## Ca-substituted polar orthorhombic HfO2 with Ca on 3.12% of cation sites and 1.56% of the O sites vacant to compensate it, (111) layer biaxially strained by +3%, one Hf31CaO63 quasirandom cell, no configurational averaging
r2SCAN+rVV10 results
remark: not checked against measurements
a: 5.303 Å
b-axis lattice parameter: 5.086 Å
c lattice parameter: 5.108 Å

## Ga-substituted polar orthorhombic Hf0.5Zr0.5O2 with Ga on 6.25% of cation sites and 1.56% of the O sites vacant to compensate it, (001) layer biaxially strained by +1%, one Hf15Zr15Ga2O63 quasirandom cell, no configurational averaging
r2SCAN+rVV10 results
remark: not checked against measurements
a: 5.296 Å
b-axis lattice parameter: 5.077 Å
c lattice parameter: 5.031 Å

## filled β-Mn-type Pt2Mo3N
r2SCAN results
lattice constant a: 6.853 Å

## w-Al0.667Mg0.222Ta0.111N with a 180° domain wall on (10-10), zigzag inversion domain boundary (IDB*), single random configuration of 216 sites
r2SCAN+rVV10 results
a_single-domain: 3.218 Å
c_single-domain: 4.977 Å

## famatinite-type Cu3AsSe4
r2SCAN results
lattice constant a: 5.566 Å
unit-cell parameter c: 11.058 Å
measured: a = 5.57, c = 10.957 Å (298 K)

## polar orthorhombic (Pca21) ZrO2 with Sr on 6.25% of the cation sites and compensating vacancies on 3.12% of the O sites, (001) film at -2% biaxial strain, one quasi-random Zr30Sr2O62 cell
r2SCAN+rVV10 results
remark: not checked against measurements
a: 5.188 Å
b-axis lattice parameter: 4.965 Å
c lattice parameter: 5.205 Å

## wurtzite Al0.75Sc0.25N with Ga on 16.7% of the cation sites, (0001) film at +3% biaxial strain, one quasi-random Al28Sc12Ga8N48 cell
LDA results
remark: not checked against measurements
a: 3.303 Å
c lattice parameter: 4.822 Å

## ZB GaN containing 16.7% scandium (cation basis), cell and ions relaxed to zero stress, single Ga40Sc8N48 SQS cell
PBEsol results
a: 4.556 Å

## layered hexagonal phase of Al0.75Sc0.25N with a gallium cation fraction of 8.33%, constrained to stay flat, Al32Sc12Ga4N48 SQS supercell, one configuration, coherent with wurtzite (0001) at +3% biaxial strain
PBEsol results
remark: not checked against measurements
a: 3.326 Å
c lattice parameter: 4.363 Å

## Sr-substituted polar orthorhombic ZrO2 with Sr on 6.25% of cation sites and 3.12% of the O sites vacant to compensate it, cell and ions relaxed to zero stress, single Zr30Sr2O62 SQS cell
HSE06 results
remark: not checked against measurements
a: 5.292 Å
b-axis lattice parameter: 5.066 Å
c lattice parameter: 5.134 Å

## orthorhombic Re3B in Cmcm, No. 63
PBEsol results
remark: the lattice has imaginary phonons at 295 K in one or more functionals
lattice constant a: 2.8824 Å
unit-cell parameter b: 9.3268 Å
unit-cell parameter c: 7.2688 Å
measured: a = 2.89, b = 9.313, c = 7.258 Å (diffraction, on the paper's own axes)

## LaPd in Cmcm
PBEsol results
lattice constant a: 3.9194 Å
unit-cell parameter b: 10.9363 Å
unit-cell parameter c: 4.5794 Å
measured: a = 3.947, b = 11.036, c = 4.663 Å (Guinier powder diffraction, on the paper's own axes)

## wurtzite AlN with Ga on 4.17% of the cation sites and Y on 4.17% of the cation sites, stress-free, one quasi-random Al44Ga2Y2N48 cell
r2SCAN results
remark: not checked against measurements
a: 3.141 Å
c lattice parameter: 5.018 Å

## Heusler ScNi2Sn in Fm-3m
r2SCAN results
lattice constant a: 6.210 Å
measured: a = 6.228 Å (diffraction)

## zb-AlN supercell whose cation sublattice is 8.33% beryllium and whose anion sublattice is 8.33% oxygen, cell and ions relaxed to zero stress, single Al44Be4N44O4 SQS cell
r2SCAN results
remark: not checked against measurements
a: 4.342 Å

## Lu-substituted polar orthorhombic Hf0.5Zr0.5O2 with Lu on 6.25% of cation sites and 1.56% of the O sites vacant to compensate it, (001) layer biaxially strained by 0%, one Hf15Zr15Lu2O63 quasirandom cell, no configurational averaging
r2SCAN+rVV10 results
remark: not checked against measurements
a: 5.255 Å
b-axis lattice parameter: 5.051 Å
c lattice parameter: 5.086 Å

## anatase (TiO2)_8 containing 1 substitutional Hf at Ti positions, (101) film at -2% biaxial strain, space group Cm, the ideal anatase cell's axes
r2SCAN+rVV10 results
remark: not checked against measurements
lattice constant a: 3.841 Å
unit cell parameter b: 3.724 Å
unit cell parameter c: 9.605 Å
volume per f.u.: 34.31 Å³
largest absolute difference between a cell angle and 90°: 2.5 °

## rock salt AlN with Ca on 12.5% of the cation sites and Zr on 12.5% of the cation sites, stress-free, one quasi-random Al36Ca6Zr6N48 cell
PBEsol results
remark: not checked against measurements
a: 4.248 Å

## layered hexagonal phase of AlN with an indium cation fraction of 25%, constrained to stay flat, cell and ions relaxed to zero stress, single Al36In12N48 SQS cell
LDA results
remark: not checked against measurements
a: 3.373 Å
c lattice parameter: 4.376 Å

## fluorite-type Ga2Au
r2SCAN results
lattice constant a: 6.098 Å
measured: a = 6.07 Å (fluorite type (C1))

## sphalerite-type AlN with Mg and Mo occupying 12.5% and 4.17% of the cation sublattice, respectively, cell and ions relaxed to zero stress, single Al40Mg6Mo2N48 SQS cell
r2SCAN results
remark: not checked against measurements
a: 4.430 Å

## wurtzite-structure AlN containing 16.7 at.% beryllium and 16.7 at.% zirconium relative to total cations, cell and ions relaxed to zero stress, single Al32Be8Zr8N48 SQS cell
LDA results
remark: not checked against measurements
a: 3.153 Å
c lattice parameter: 4.857 Å

## cubic rocksalt (B1) GaN with 50% erbium substitution on the cation sublattice, cell and ions relaxed to zero stress, single Ga24Er24N48 SQS cell
LDA results
remark: not checked against measurements
a: 4.574 Å

## wurtzite GaN with Sr on 16.7% of the cation sites and Ge on 16.7% of the cation sites, stress-free, one quasi-random Ga32Sr8Ge8N48 cell
r2SCAN+rVV10 results
remark: not checked against measurements
a: 3.297 Å
c lattice parameter: 5.337 Å